When wurtzite GaP (space group P63mc) is calculated with PBE0@PBE, the calculated smallest direct gap is 2.698 eV. Measurements on GaP (P63mc) find a band gap of 2.19 eV (nanostructure, film, 10 K, photoluminescence excitation).

When ordered Hf0.5Ti0.5O2 (space group C2) ((001) biaxial strain, ε = -2%) is calculated with optB88-vdW (remark: doubtful: the cell's symmetry or starting geometry may have kept it from a lower structure), the calculated smallest direct gap is 2.568 eV.

When fluorite-type CoSi2 is calculated with GFN1-xTB (tight binding), the atomic volume is 13.7 Å^3/atom. In experiments on it, the volume is 12.87 Å³/atom (diffraction).

We ran PBE on ordered Ge0.375Si0.625 (space group P3m1) (+1.8% shear deformation between [1-100] and [11-20]) (remark: doubtful: the gap is so narrow that the bands may be crossed or inverted) and found that its calculated smallest direct gap is 0.204 eV.

When WMoSe4 (space group P-3m1) is calculated with rev-vdW-DF2, the atomic volume is 20.6 Å^3/atom.

When PdSe (space group P42/m) is calculated with PET-OMAD-S (machine-learned potential), the formation enthalpy is -0.33 eV atom⁻¹.

We ran PBE on TiNbAlC (space group P-3m1) ((0001) biaxial strain, ε = +1.5%) and found that its lattice parameter a is 3.138 Å, its cell parameter along the c axis is 13.75 Å, its density is 5.092 g/cm^3, its mean NN distance is 2.344 Å, its shortest Nb–neighbor distance in the first coordination shell is 2.188 Å and its longest Nb–neighbour distance in the first coordination sphere is 2.188 Å.

We ran PBEsol on CoNiCu (space group P3m1) (uniaxial strain ∥ [1-100]: -1%) and found that its calculated bandgap energy is 0.00 eV.

We ran PBEsol on HfWO5 (space group Pmn2_1) and found that its formation enthalpy is -2.70 eV atom⁻¹.

When AuGa2 (space group Fm-3m) is calculated with rev-vdW-DF2, the electronic DOS in a window of about ±0.2 eV centered on the Fermi energy is 0.326 states/eV per atom and the average vF is 11.10 10⁵ m/s.

When GeSi2 (space group P-3m1) is calculated with PW91, the lowest Γ-point phonon frequency excluding acoustic modes (imaginary reported as negative) is 79.87 1/cm.

We ran HSE03 on GeSSe (space group Cc) (remark: doubtful: it includes the strain energy of another functional's geometry) and found that its energy relative to the ordered I212121 structure is 0.597 meV per atom.